Simulation summary

Crystal & Space group & Case & Theory & V/N [A^3/atom] & observed \\
\hline
Li2CrSe2 & P-4m2 & - & r²SCAN & 21.3 & - \\
Pb2SSe & R-3m & +1.5% biaxial strain in the (0001) plane & TPSS & 28.4 & - \\
Be2TaScSi2 & P-3m1 & pressurized to 4 GPa & GGA-PBEsol & 13.1 & - \\
ZB InP & - & - & GFN1-xTB (tight binding) & 26.7 & volume 25.41 Å³/atom (diffraction) \\
ordered In0.5Ga0.5Se & R3m & uniaxial [1-100] strain of +1.5% & r2SCAN+D3(BJ) & 27.0 & - \\
C2Si3 & Cm & uniaxial [100] strain of -2.4% & GGA-PBEsol & 11.8 & - \\
SnGeTi2O8 & P3 & at 3 GPa & r²SCAN & 19.4 & - \\
AlBiO4 & I-4 & - & GGA-PBEsol & 19.5 & - \\
Ga5AlN6 & Cm & pressurized to 7.5 GPa & PET-MAD-S 1.6 (machine-learned potential) & 10.8 & - \\
Ag2S & Pn-3m & - & PET-MAD-S 1.6 (machine-learned potential) & 26.6 & Ag2S (P21/c): volume 17.97 Å³/atom (diffraction) \\
Al5B2P7 & R3m & - & PET-OMAD-S (machine-learned potential) & 17.9 & - \\
ordered Sn0.2Si0.8C & Cm & - & GFN1-xTB (tight binding) & 11.6 & - \\
MoRu3 & Imm2 & +0.75% uniaxial strain along [001] & PET-OMat-S (machine-learned potential) & 14.3 & - \\
3C-GaP & - & - & r²SCAN & 20.3 & volume 20.24 Å³/atom (diffraction) \\
In2GaAs3 & Cc & - & PET-OMat-S (machine-learned potential) & 27.6 & - \\
ordered Cd0.5Zn0.5O & Cm & biaxially strained by -3% in the (001) plane & GGA-PBE & 14.2 & - \\
CoPt2RuSi4 & Pm & - & GGA-PBEsol & 13.6 & - \\
MoAg6 & Fm-3m & uniaxial [111] strain of -0.5% & MACE-MPA-0 (machine-learned potential) & 19.6 & - \\
NbSi6C7 & R3m & - & r2SCAN+rVV10 & 10.9 & - \\
1T-HfSe2 & P-3m1 & - & optB86b-vdW & 24.9 & - \\
ordered Hf0.5Zr0.5SiO4 & I-4 & - & MACE-MPA-0 (machine-learned potential) & 10.1 & - \\
LiAsO3 & R-3c & biaxially strained by +0.5% in the (0001) plane & GGA-PBEsol & 11.1 & unstrained LiAsO3 (R-3): volume 9.48 Å³/atom (diffraction) \\
PdCo3 & P-6m2 & - & MACE-MPA-0 (machine-learned potential) & 12.2 & - \\
SrCaMn2O5 & Pmmm & - & GGA-PBEsol & 11.8 & - \\
KSrI3 & P4/mbm & - & PW91 & 49.6 & - \\
ZrSi2 & I4/mmm & - & r²SCAN & 16.4 & ZrSi2 (Cmcm): volume 16.71 Å³/atom (diffraction) \\
rutile VO2 & - & biaxially strained by -1.6% in the (100) plane & SevenNet-0 (machine-learned potential) & 10.3 & unstrained VO2 (P42/mnm): volume 9.77 Å³/atom (diffraction) \\
ScYO3 & R32 & - & MACE-MPA-0 (machine-learned potential) & 13.4 & - \\
WReSSe3 & P3m1 & - & PBE+D3(BJ) & 18.8 & - \\
ordered W0.25Mo0.75S2 & Cm & - & r2SCAN+D3(BJ)-ATM & 18.1 & - \\
CaRuO3 & Imma & - & GGA-PBEsol & 11.2 & CaRuO3 (Pnma): volume 11.29 Å³/atom (diffraction) \\
BaAgAs & P63/mmc & - & GGA-PBE & 28.5 & volume 27.32 Å³/atom (diffraction) \\